{"compound": "orthorhombic YBa₂Cu₃O₇", "space_group": "Pmmm", "system": "(010) in-plane biaxial strain of -3%", "method": "SevenNet-0 (machine-learned potential)", "cell volume per atom [Å³/atom]": 13, "measured": "unstrained YBa2Cu3O7 (Pmmm): volume 13.24 Å³/atom (diffraction)"}